Crystal & Space group & Case & Method & Theoretical bandgap energy [eV] & measured \\
\hline
VPd3 & P63/mmc & (0001)-oriented surface, 6.6 Å slab & GGA-PBEsol & 0.0 & - \\
AgSe2TaO7 & Cmcm & - & HSE06+D3 & 3.8 & band gap = 3.55 eV (powder, 295 K, diffuse reflectance) \\
PdNi4 & C2/m & (100)-oriented surface, 10.8 Å slab & rMS-RPBEl & 0.0 & - \\
AuAg5 & P-62m & (10-10)-oriented surface, 8.6 Å slab & HSE & 0.0 & - \\
RuIn3 & P42/mnm & - & HSE & 0.6 & - \\
Sn2Ge3Se4Te & Cm & - & HISS+SOC & 0.5 & - \\
Ca5PdAg4 & P4/mmm & (101)-oriented surface, 7.1 Å slab & HISS & 0.0 & - \\
Cu2HgSiSeSTe2 & Cm & - & r²SCAN50 & 3.3 & - \\